At the r2SCAN+rVV10 level, alpha-O₅V₂ shows a principal component of the electric field gradient at the vanadium site of 0.94 ×10²¹ V/m², an asymmetry parameter of the electric field gradient at V of 0.10, a magnitude of the V quadrupole coupling constant of 1.18 MHz and a highest ν_NQR(V) of 0.254 MHz. As measured, O5V2 (Pmmn) has a field gradient asymmetry of 0.04 (for V, by nuclear magnetic resonance, on a single crystal) and a quadrupole coupling of 0.805 MHz (for V, for ⁵¹V, by nuclear magnetic resonance, on a single crystal).

At the r2SCAN level, Ti3C2 MXene (P63/mmc) shows an interband ε_2 at 3 eV of 13 and an interband ε_2 at 5 eV of 10.